Calculated properties

At the GGA-PBE level, rhombohedral PbSi₆Sn (R3m) shows a formation energy per atom of 0.22 eV/atom.

At the LDA level, orthorhombic Cd₂F₆Hg (Immm) shows a formation energy per atom of -2.08 eV/atom.

At the PBE+D3(BJ)+SOC level, Mg2Bi (P-6m2) shows a theoretical band gap of 0.00 eV.

According to PBE+D3(BJ), trigonal ClPZr (P3m1) (under biaxial strain of -1.2% in the (0001) plane) has a mean atomic volume of 22.3 Å³ per atom.

According to GGA-PBE, trigonal boron orthophosphate (P3₁21) (under 15 GPa pressure) has a mean atomic volume of 8.7 Å³ per atom. In the lab, BPO4 (P3121) at ambient pressure shows a volume of 9.48 Å³/atom (diffraction).

According to GLLB-SC, trigonal HgPbS₃Zn (P3m1) has a hole conductivity effective mass (directional harmonic mean) of 0.539 m₀.

At the GGA-PBEsol level, Al2BiSe4 (P4/nnc) shows a mean atomic volume of 26.6 Å³ per atom.

According to LDA, trigonal S₃SeSnV (P3m1) has a net magnetization of 0.18 μ_B/atom.

According to GGA-PBE, tetragonal FeMnNi₆ (P4/mmm) (+3% [001] uniaxial strain) has a net magnetization of 1.21 μ_B/atom.

At the MACE-MPA-0 (machine-learned potential) level, orthorhombic CoW₅ (Cmmm) shows a mean atomic volume of 15.2 Å³ per atom.

At the MACE-MPA-0 (machine-learned potential) level, rhombohedral Ag₂C₂MgO₆ (R3̄) shows a mean atomic volume of 11.7 Å³ per atom.

At the MACE-MPA-0+D3(BJ) (machine-learned potential) level, orthorhombic BaCaO₆Ti₂ (Imm2) (under biaxial strain of +2% in the (001) plane) shows a mean atomic volume of 12.6 Å³ per atom.

According to r²SCAN+D4, trigonal tellurium (P3₁21) (under biaxial strain of +1% in the (0001) plane) has a strain energy Es of 0.383 meV atom⁻¹ and a half-trace of the in-plane stress tensor (compression negative) of 0.210 GPa.

According to PET-OMAD-S (machine-learned potential), trigonal AlBN₃Sc (P3m1) (keeping the GaAlBN₃ lattice) has a softest optical mode frequency at q = 0 (negative if unstable) of -63.98 cm⁻¹.

At the GFN1-xTB (tight binding) level, wurtzite indium monophosphide (+1% [0001] uniaxial strain) shows a mean atomic volume of 26.8 Å³ per atom. Measurements on unstrained InP (F-43m) find a volume of 25.27 Å³/atom (diffraction).

According to GGA-PBEsol, orthorhombic GeO₈Si₂Sn (Cmmm) (under 10 GPa pressure) has a hole conductivity effective mass (directional harmonic mean) of 1.280 m₀.

At the PET-OMat-S (machine-learned potential) level, trigonal AsCuNiSb (P3m1) shows a Voigt–Reuss–Hill shear modulus of 28.78 GPa, a polycrystalline Young's modulus (Hill) of 78.72 GPa, a C11 of 144.3 GPa, a C12 of 82.53 GPa, a C13 of 72.48 GPa and a C33 of 149.7 GPa.

According to r²SCAN, a sheet of SnGeO2 has an ionization potential of 5.65 eV.

At the revPBE level, trigonal CuFeOTe (P3m1) (remark: not the ground state) shows a net magnetization of 1.01 μ_B/atom.

At the GGA-PBEsol level, tetragonal FePdPt₂ (P4/mmm) (remark: not the ground state; without LO-TO splitting) shows a highest-frequency Γ mode without LO–TO splitting of 220 cm⁻¹.

At the GGA-PBE level, MgZn2O3 (P3m1) (P3m1 order with 33% unlike pairs) shows a theoretical band gap of 1.34 eV. Experiment gives MgZn2O3 (alloy, P63mc) a band gap of 3.99 eV (film, optical transmission).

At the PET-OMAD-S (machine-learned potential) level, trigonal Nb₂PtS₂Se₄ (P3m1) (remark: doubtful: it includes the strain energy of another functional's geometry) shows a formation energy per atom of -0.73 eV/atom.

According to HSE06@PBE, cubic hafnium(IV) silicate (F4̄3m) (under 1.5 GPa pressure) has a theoretical direct gap Eg,dir of 6.439 eV.

At the PET-OMat-S (machine-learned potential) level, orthorhombic Nb₃O₈W (Cmmm) shows a softest optical mode frequency at q = 0 (negative if unstable) of 95.26 cm⁻¹.

At the GGA-PBE level, monoclinic B₂Co₁₄Ga₃Sm₂ (C2/m) shows a formation energy per atom of -0.15 eV/atom.

According to GGA-PBEsol, trigonal GaIn₅N₆ (P3m1) (under biaxial strain of -3% in the (0001) plane) has a strain perpendicular to the (0001) plane of 2.135 %.

At the GGA-PBEsol level, Bi2FeScO6 (P4/mmm) shows a mean atomic volume of 12.0 Å³ per atom.

At the PW91 level, WMoRu6 (P-6m2) shows a mean density of states in a window of roughly ±0.2 eV centred on EF of 1.001 states/eV per atom.

At the LDA level, tetragonal Br₅CoCs₃ (I4/mcm) (under biaxial strain of +2% in the (001) plane, other dimensions fixed) shows a net magnetization of 0.33 μ_B/atom.

At the r²SCAN level, hexagonal indium metal (P6/mmm) shows a mean density of states in a window of roughly ±0.2 eV centred on EF of 0.548 states/eV per atom, a ⟨vF⟩ of 13.28 10⁵ m/s, a C11 of 62.85 GPa, a C12 of 48.23 GPa, a C13 of 13.71 GPa and a C33 of 90.15 GPa.

At the rev-vdW-DF2 level, cubic Au₂CsRb (Fm3̄m) shows a bulk elastic modulus of 15 GPa.

According to GGA-PBE, trigonal Mg₂O₃Zn (P3m1) (P3m1 ordering, 17% unlike pairs) (remark: doubtful: it includes the strain energy of another functional's geometry) has a formation energy per atom of -2.09 eV/atom.